First-principles data

At the r2SCAN with HSE06 band edges level, a vanadium substitutional on titanium in O5S2Sm2Ti2 (I4/mmm) (remark: 4f levels left out) shows a (+1/0) level relative to the valence band maximum of 0.60 eV, a (+1/0) level's depth below the conduction band minimum of 1.37 eV, a (0/-1) level relative to the valence band maximum of 1.22 eV and a (0/-1) level's depth below the conduction band minimum of 0.76 eV.
When Gd2Ge2O7 (P1) is measured, the volume is 13.02 Å³/atom (diffraction). At the DFT-r2SCAN level, Gd2Ge2O7 (C2/m) shows a cell volume per atom of 14.5 Å^3/atom.
At the r2SCAN+rVV10 level, the (10-14) surface of As2SSe2 (R-3m) (As termination above Se, from the bulk band edges) shows an electron affinity (EA) of 4.45 eV.
According to r2SCAN with HSE06 band edges, interstitial hydrogen (H_{i}) in Hf2MgO5 (Cmcm) (under the most favorable growth conditions for the defect) has a defect formation energy E^f for a mid-gap Fermi level of 0.92 eV.